MgCrO4 (C2/m): theory against experiment

### Volume
| source | value | notes |
|---|---|---|
| r2SCAN+rVV10 | 12.21 Å³/atom | calculated |
| r2SCAN meta-GGA | 12.34 Å³/atom | calculated |
| HSE06 hybrid DFT | 12.39 Å³/atom | calculated |
| expt. | 12.47 Å³/atom | diffraction |